rhombohedral gallium(II) sulfide (GaS) (R-3m) | Boltzmann equation in r2SCAN+rVV10 | share of the lattice thermal conductivity that is tunnelling between modes at 300 K by the Boltzmann equation in r2SCAN 0.23 % | ratio of the best direction's lattice thermal conductivity to the worst's at 300 K by the Boltzmann equation in r2SCAN 12.25 | lattice thermal conductivity in its worst direction at 300 K by the Boltzmann equation in r2SCAN 2.70 W/(m K) | mean width of the phonons, as a share of their frequency, at 300 K by the Boltzmann equation in r2SCAN 0.53 % | mean lattice thermal conductivity in r2SCAN with dispersion forces at 300 K 22.9 W/(m K) [measured: GaS (P63/mmc): thermal conductivity 10 W/(m K) (single crystal, in the basal plane, 295 K, steady-state heat flow)]
hexagonal vanadium monosulfide (VS) (P6$_3$/mmc) | Boltzmann equation in r2SCAN | share of the lattice thermal conductivity that is tunnelling between modes at 300 K by the Boltzmann equation in r2SCAN 0.73 % | mean width of the phonons, as a share of their frequency, at 300 K by the Boltzmann equation in r2SCAN 0.82 %
ZnPdF6 (R-3) | Boltzmann equation in r2SCAN+rVV10 | share of the lattice thermal conductivity that is tunnelling between modes at 300 K by the Boltzmann equation in r2SCAN 4.00 % | ratio of the best direction's lattice thermal conductivity to the worst's at 300 K by the Boltzmann equation in r2SCAN 1.39 | lattice thermal conductivity in its worst direction at 300 K by the Boltzmann equation in r2SCAN 6.73 W/(m K) | mean width of the phonons, as a share of their frequency, at 300 K by the Boltzmann equation in r2SCAN 2.50 % | mean lattice thermal conductivity at 300 K by the Boltzmann equation in r2SCAN 7.61 W/(m K)
Ba3SiO (Pnma) | Boltzmann equation in r2SCAN | share of the lattice thermal conductivity that is tunnelling between modes at 300 K by the Boltzmann equation in r2SCAN 19.54 % | ratio of the best direction's lattice thermal conductivity to the worst's at 300 K by the Boltzmann equation in r2SCAN 1.09 | lattice thermal conductivity in its worst direction at 300 K by the Boltzmann equation in r2SCAN 1.32 W/(m K) | mean width of the phonons, as a share of their frequency, at 300 K by the Boltzmann equation in r2SCAN 5.02 % | mean lattice thermal conductivity in r2SCAN at 300 K 1.38 W/(m K) [measured: thermal conductivity 1 W/(m K) (polycrystal, 87% dense, 300 K, less the electrons' part, laser flash)]
orthorhombic silicon monosulfide (SiS) (Cmc2$_1$) | Boltzmann equation in r2SCAN+D4 | share of the lattice thermal conductivity that is tunnelling between modes at 300 K by the Boltzmann equation in r2SCAN 1.14 % | mean lattice thermal conductivity in r2SCAN with dispersion forces at 300 K 10.4 W/(m K) | mean width of the phonons, as a share of their frequency, at 300 K by the Boltzmann equation in r2SCAN 2.93 % | lattice thermal conductivity in its worst direction at 300 K by the Boltzmann equation in r2SCAN 0.98 W/(m K) | ratio of the best direction's lattice thermal conductivity to the worst's at 300 K by the Boltzmann equation in r2SCAN 16.64
Ba3In2P4 (C2/c) | Boltzmann equation in r2SCAN | share of the lattice thermal conductivity that is tunnelling between modes at 300 K by the Boltzmann equation in r2SCAN 9.61 % | ratio of the lattice thermal conductivity in r2SCAN at 300 K in the best direction to that in the worst 1.21 | lattice thermal conductivity in r2SCAN at 300 K in the worst direction 1.21 W/(m K) | mean width of the phonons, as a share of their frequency, in r2SCAN at 300 K 2.2 % | mean lattice thermal conductivity at 300 K by the Boltzmann equation in r2SCAN 1.37 W/(m K)
GaAlSb2 (R3m) | Boltzmann equation in r2SCAN+rVV10 | share of the lattice thermal conductivity that is tunnelling between modes at 300 K by the Boltzmann equation in r2SCAN 0.13 % | ratio of the best direction's lattice thermal conductivity to the worst's at 300 K by the Boltzmann equation in r2SCAN 1.08 | lattice thermal conductivity in its worst direction at 300 K by the Boltzmann equation in r2SCAN 38.12 W/(m K) | mean width of the phonons, as a share of their frequency, at 300 K by the Boltzmann equation in r2SCAN 0.39 % | mean lattice thermal conductivity in r2SCAN with dispersion forces at 300 K 40.2 W/(m K)
tetragonal Ga$_2$SiS (I-42d) | Boltzmann equation in r2SCAN | share of the lattice thermal conductivity that is tunnelling between modes at 300 K by the Boltzmann equation in r2SCAN 1.65 % | ratio of the best direction's lattice thermal conductivity to the worst's at 300 K by the Boltzmann equation in r2SCAN 1.04 | lattice thermal conductivity in its worst direction at 300 K by the Boltzmann equation in r2SCAN 12.95 W/(m K) | mean width of the phonons, as a share of their frequency, at 300 K by the Boltzmann equation in r2SCAN 1.45 % | mean lattice thermal conductivity at 300 K by the Boltzmann equation in r2SCAN 13.10 W/(m K)
LiGaGe-type LiBeSb | Boltzmann equation in r2SCAN+rVV10 | share of the lattice thermal conductivity that is tunnelling between modes at 300 K by the Boltzmann equation in r2SCAN 0.77 % | ratio of the best direction's lattice thermal conductivity to the worst's at 300 K by the Boltzmann equation in r2SCAN 1.22 | lattice thermal conductivity in its worst direction at 300 K by the Boltzmann equation in r2SCAN 9.78 W/(m K) | mean width of the phonons, as a share of their frequency, at 300 K by the Boltzmann equation in r2SCAN 1.92 % | mean lattice thermal conductivity at 300 K by the Boltzmann equation in r2SCAN 10.50 W/(m K) | mean lattice thermal conductivity in r2SCAN with dispersion forces at 300 K in grains of 20 nm 3.45 W/(m K)
orthorhombic Li$_2$PtO$_2$ (Immm) | Boltzmann equation in r2SCAN | share of the lattice thermal conductivity that is tunnelling between modes at 300 K by the Boltzmann equation in r2SCAN 2.07 % | ratio of the best direction's lattice thermal conductivity to the worst's at 300 K by the Boltzmann equation in r2SCAN 3.65 | lattice thermal conductivity in its worst direction at 300 K by the Boltzmann equation in r2SCAN 7.26 W/(m K) | mean width of the phonons, as a share of their frequency, at 300 K by the Boltzmann equation in r2SCAN 3.51 % | mean lattice thermal conductivity in r2SCAN at 300 K 14.3 W/(m K)
monoclinic InTa$_3$O$_9$ (P2$_1$/m) | Boltzmann equation in r2SCAN | share of the lattice thermal conductivity that is tunnelling between modes at 300 K by the Boltzmann equation in r2SCAN 26.98 % | ratio of the best direction's lattice thermal conductivity to the worst's at 300 K by the Boltzmann equation in r2SCAN 2.12 | lattice thermal conductivity in r2SCAN at 300 K in the worst direction 1.88 W/(m K) | mean width of the phonons, as a share of their frequency, at 300 K by the Boltzmann equation in r2SCAN 3.67 % | mean lattice thermal conductivity at 300 K by the Boltzmann equation in r2SCAN 2.79 W/(m K)
trigonal ZrSn$_2$O$_6$ (P-31m) | Boltzmann equation in r2SCAN | share of the lattice thermal conductivity that is tunnelling between modes at 300 K by the Boltzmann equation in r2SCAN 1.83 % | ratio of the best direction's lattice thermal conductivity to the worst's at 300 K by the Boltzmann equation in r2SCAN 1.13 | lattice thermal conductivity in its worst direction at 300 K by the Boltzmann equation in r2SCAN 15.59 W/(m K) | mean width of the phonons, as a share of their frequency, at 300 K by the Boltzmann equation in r2SCAN 1.13 % | mean lattice thermal conductivity in r2SCAN at 300 K 17.0 W/(m K)
LiCuO (I4/mmm) | Boltzmann equation in r2SCAN | share of the lattice thermal conductivity that is tunnelling between modes at 300 K by the Boltzmann equation in r2SCAN 3.79 % | ratio of the best direction's lattice thermal conductivity to the worst's at 300 K by the Boltzmann equation in r2SCAN 1.28 | lattice thermal conductivity in its worst direction at 300 K by the Boltzmann equation in r2SCAN 6.59 W/(m K) | mean width of the phonons, as a share of their frequency, at 300 K by the Boltzmann equation in r2SCAN 2.28 % | mean lattice thermal conductivity in r2SCAN at 300 K 7.83 W/(m K)
hexagonal TlScS$_2$ (P6$_3$/mmc) | Boltzmann equation in r2SCAN | share of the lattice thermal conductivity that is tunnelling between modes at 300 K by the Boltzmann equation in r2SCAN 6.04 % | ratio of the best direction's lattice thermal conductivity to the worst's at 300 K by the Boltzmann equation in r2SCAN 2.66 | lattice thermal conductivity in its worst direction at 300 K by the Boltzmann equation in r2SCAN 1.09 W/(m K) | mean width of the phonons, as a share of their frequency, at 300 K by the Boltzmann equation in r2SCAN 5.52 % | mean lattice thermal conductivity in r2SCAN at 300 K 2.3 W/(m K)
tetragonal AgZn$_2$InS$_4$ (I-42m) | Boltzmann equation in r2SCAN | share of the lattice thermal conductivity that is tunnelling between modes at 300 K by the Boltzmann equation in r2SCAN 2.73 % | ratio of the best direction's lattice thermal conductivity to the worst's at 300 K by the Boltzmann equation in r2SCAN 1.10 | lattice thermal conductivity in its worst direction at 300 K by the Boltzmann equation in r2SCAN 3.54 W/(m K) | mean width of the phonons, as a share of their frequency, at 300 K by the Boltzmann equation in r2SCAN 1.43 % | mean lattice thermal conductivity at 300 K by the Boltzmann equation in r2SCAN 3.76 W/(m K)
tetragonal CuZn$_2$GaTe$_4$ (I-42m) | Boltzmann equation in r2SCAN+rVV10 | share of the lattice thermal conductivity that is tunnelling between modes at 300 K by the Boltzmann equation in r2SCAN 1.07 % | ratio of the best direction's lattice thermal conductivity to the worst's at 300 K by the Boltzmann equation in r2SCAN 1.01 | lattice thermal conductivity in its worst direction at 300 K by the Boltzmann equation in r2SCAN 12.98 W/(m K) | mean width of the phonons, as a share of their frequency, at 300 K by the Boltzmann equation in r2SCAN 1.00 % | mean lattice thermal conductivity in r2SCAN with dispersion forces at 300 K 13.1 W/(m K)
triclinic AuIn$_3$O$_6$ (P-1) | Boltzmann equation in r2SCAN | share of the lattice thermal conductivity that is tunnelling between modes at 300 K by the Boltzmann equation in r2SCAN 4.41 % | ratio of the best direction's lattice thermal conductivity to the worst's at 300 K by the Boltzmann equation in r2SCAN 1.56 | lattice thermal conductivity in its worst direction at 300 K by the Boltzmann equation in r2SCAN 5.81 W/(m K) | mean width of the phonons, as a share of their frequency, in r2SCAN at 300 K 2.5 % | mean lattice thermal conductivity in r2SCAN at 300 K 7.67 W/(m K)
AlO(OH) (Pmn21) | Boltzmann equation in r2SCAN | share of the lattice thermal conductivity that is tunnelling between modes at 300 K by the Boltzmann equation in r2SCAN 1.00 % | ratio of the best direction's lattice thermal conductivity to the worst's at 300 K by the Boltzmann equation in r2SCAN 1.78 | lattice thermal conductivity in its worst direction at 300 K by the Boltzmann equation in r2SCAN 22.58 W/(m K) | mean width of the phonons, as a share of their frequency, at 300 K by the Boltzmann equation in r2SCAN 0.70 % | mean lattice thermal conductivity in r2SCAN at 300 K 29.25 W/(m K) [measured: thermal conductivity 10.9 W/(m K) (polycrystal, 295 K, time-domain thermoreflectance)]
orthorhombic PdSeS (P2$_1$2$_1$2$_1$) | Boltzmann equation in r2SCAN+rVV10 | share of the lattice thermal conductivity that is tunnelling between modes at 300 K by the Boltzmann equation in r2SCAN 0.59 % | ratio of the best direction's lattice thermal conductivity to the worst's at 300 K by the Boltzmann equation in r2SCAN 9.23 | lattice thermal conductivity in its worst direction at 300 K by the Boltzmann equation in r2SCAN 2.16 W/(m K) | mean width of the phonons, as a share of their frequency, at 300 K by the Boltzmann equation in r2SCAN 0.68 % | mean lattice thermal conductivity at 300 K by the Boltzmann equation in r2SCAN 12.91 W/(m K)
tetragonal AgZn$_2$BO$_4$ (I-42m) | Boltzmann equation in r2SCAN | share of the lattice thermal conductivity that is tunnelling between modes at 300 K by the Boltzmann equation in r2SCAN 3.16 % | ratio of the best direction's lattice thermal conductivity to the worst's at 300 K by the Boltzmann equation in r2SCAN 1.37 | lattice thermal conductivity in its worst direction at 300 K by the Boltzmann equation in r2SCAN 5.29 W/(m K) | mean width of the phonons, as a share of their frequency, at 300 K by the Boltzmann equation in r2SCAN 2.00 % | mean lattice thermal conductivity at 300 K by the Boltzmann equation in r2SCAN 6.59 W/(m K)
BaLa2PtO5 (P4/mbm) | Boltzmann equation in r2SCAN | share of the lattice thermal conductivity that is tunnelling between modes at 300 K by the Boltzmann equation in r2SCAN 17.19 % | ratio of the best direction's lattice thermal conductivity to the worst's at 300 K by the Boltzmann equation in r2SCAN 1.12 | lattice thermal conductivity in its worst direction at 300 K by the Boltzmann equation in r2SCAN 2.46 W/(m K) | mean width of the phonons, as a share of their frequency, in r2SCAN at 300 K 3.1 % | mean lattice thermal conductivity at 300 K by the Boltzmann equation in r2SCAN 2.56 W/(m K)
triclinic K$_2$Ca$_4$Si$_8$O$_{21}$ (P-1) | Boltzmann equation in r2SCAN | share of the lattice thermal conductivity that is tunnelling between modes at 300 K by the Boltzmann equation in r2SCAN 45.69 % | ratio of the best direction's lattice thermal conductivity to the worst's at 300 K by the Boltzmann equation in r2SCAN 1.39 | lattice thermal conductivity in r2SCAN at 300 K in the worst direction 1.39 W/(m K) | mean width of the phonons, as a share of their frequency, at 300 K by the Boltzmann equation in r2SCAN 5.07 % | mean lattice thermal conductivity at 300 K by the Boltzmann equation in r2SCAN 1.62 W/(m K)
wurtsalt ZnZrN$_2$ (P3m1) | Boltzmann equation in r2SCAN | share of the lattice thermal conductivity that is tunnelling between modes at 300 K by the Boltzmann equation in r2SCAN 3.02 % | ratio of the best direction's lattice thermal conductivity to the worst's at 300 K by the Boltzmann equation in r2SCAN 1.12 | lattice thermal conductivity in its worst direction at 300 K by the Boltzmann equation in r2SCAN 7.34 W/(m K) | mean width of the phonons, as a share of their frequency, at 300 K by the Boltzmann equation in r2SCAN 3.41 % | mean lattice thermal conductivity in r2SCAN at 300 K 7.94 W/(m K)
SrGd2O4 (Pnma) | Boltzmann equation in r2SCAN | share of the lattice thermal conductivity that is tunnelling between modes at 300 K by the Boltzmann equation in r2SCAN 14.63 % | mean width of the phonons, as a share of their frequency, in r2SCAN at 300 K 3.5 %
cubic Zr$_3$SnO$_8$ (P-43m) | Boltzmann equation in r2SCAN | share of the lattice thermal conductivity that is tunnelling between modes at 300 K by the Boltzmann equation in r2SCAN 16.39 % | ratio of the best direction's lattice thermal conductivity to the worst's at 300 K by the Boltzmann equation in r2SCAN 1.00 | lattice thermal conductivity in its worst direction at 300 K by the Boltzmann equation in r2SCAN 4.08 W/(m K) | mean width of the phonons, as a share of their frequency, at 300 K by the Boltzmann equation in r2SCAN 3.55 % | mean lattice thermal conductivity at 300 K by the Boltzmann equation in r2SCAN 4.08 W/(m K) | mean lattice thermal conductivity in r2SCAN at 300 K in grains of 20 nm 2.97 W/(m K)
monoclinic LiCaAlN$_2$ (P2$_1$/c) | Boltzmann equation in r2SCAN | share of the lattice thermal conductivity that is tunnelling between modes at 300 K by the Boltzmann equation in r2SCAN 5.00 % | ratio of the best direction's lattice thermal conductivity to the worst's at 300 K by the Boltzmann equation in r2SCAN 1.21 | lattice thermal conductivity in its worst direction at 300 K by the Boltzmann equation in r2SCAN 8.93 W/(m K) | mean width of the phonons, as a share of their frequency, at 300 K by the Boltzmann equation in r2SCAN 1.30 % | mean lattice thermal conductivity in r2SCAN at 300 K 9.92 W/(m K)
tetragonal Ca$_3$SnTe$_4$ (P4/mmm) | Boltzmann equation in r2SCAN | share of the lattice thermal conductivity that is tunnelling between modes at 300 K by the Boltzmann equation in r2SCAN 8.11 % | ratio of the best direction's lattice thermal conductivity to the worst's at 300 K by the Boltzmann equation in r2SCAN 2.05 | lattice thermal conductivity in r2SCAN at 300 K in the worst direction 1.29 W/(m K) | mean width of the phonons, as a share of their frequency, at 300 K by the Boltzmann equation in r2SCAN 3.95 % | mean lattice thermal conductivity at 300 K by the Boltzmann equation in r2SCAN 2.20 W/(m K)
orthorhombic mercury(II) hydroxide fluoride (Hg(OH)F) (P2$_1$2$_1$2$_1$) | Boltzmann equation in r2SCAN | share of the lattice thermal conductivity that is tunnelling between modes at 300 K by the Boltzmann equation in r2SCAN 12.05 % | ratio of the best direction's lattice thermal conductivity to the worst's at 300 K by the Boltzmann equation in r2SCAN 4.07 | lattice thermal conductivity in its worst direction at 300 K by the Boltzmann equation in r2SCAN 0.99 W/(m K) | mean width of the phonons, as a share of their frequency, at 300 K by the Boltzmann equation in r2SCAN 5.36 % | mean lattice thermal conductivity at 300 K by the Boltzmann equation in r2SCAN 2.24 W/(m K)
tetragonal CuAl$_3$As$_2$Se$_2$ (P-4m2) | Boltzmann equation in r2SCAN | share of the lattice thermal conductivity that is tunnelling between modes at 300 K by the Boltzmann equation in r2SCAN 0.77 % | ratio of the best direction's lattice thermal conductivity to the worst's at 300 K by the Boltzmann equation in r2SCAN 2.11 | lattice thermal conductivity in its worst direction at 300 K by the Boltzmann equation in r2SCAN 5.92 W/(m K) | mean width of the phonons, as a share of their frequency, at 300 K by the Boltzmann equation in r2SCAN 1.07 % | mean lattice thermal conductivity at 300 K by the Boltzmann equation in r2SCAN 10.29 W/(m K)
cubic Mg$_3$HgTe$_4$ (P-43m) | Boltzmann equation in r2SCAN | share of the lattice thermal conductivity that is tunnelling between modes at 300 K by the Boltzmann equation in r2SCAN 3.33 % | ratio of the best direction's lattice thermal conductivity to the worst's at 300 K by the Boltzmann equation in r2SCAN 1.00 | lattice thermal conductivity in its worst direction at 300 K by the Boltzmann equation in r2SCAN 2.54 W/(m K) | mean width of the phonons, as a share of their frequency, at 300 K by the Boltzmann equation in r2SCAN 1.79 % | mean lattice thermal conductivity in r2SCAN at 300 K 2.54 W/(m K)
BaSrO2 (R-3m) | Boltzmann equation in r2SCAN | share of the lattice thermal conductivity that is tunnelling between modes at 300 K by the Boltzmann equation in r2SCAN 5.71 % | ratio of the best direction's lattice thermal conductivity to the worst's at 300 K by the Boltzmann equation in r2SCAN 1.02 | lattice thermal conductivity in its worst direction at 300 K by the Boltzmann equation in r2SCAN 3.94 W/(m K) | mean width of the phonons, as a share of their frequency, in r2SCAN at 300 K 4.7 % | mean lattice thermal conductivity in r2SCAN at 300 K 3.96 W/(m K)
Al2GeS (I-42d) | Boltzmann equation in r2SCAN | share of the lattice thermal conductivity that is tunnelling between modes at 300 K by the Boltzmann equation in r2SCAN 1.48 % | ratio of the best direction's lattice thermal conductivity to the worst's at 300 K by the Boltzmann equation in r2SCAN 1.06 | lattice thermal conductivity in its worst direction at 300 K by the Boltzmann equation in r2SCAN 16.38 W/(m K) | mean width of the phonons, as a share of their frequency, at 300 K by the Boltzmann equation in r2SCAN 0.72 % | mean lattice thermal conductivity at 300 K by the Boltzmann equation in r2SCAN 16.72 W/(m K)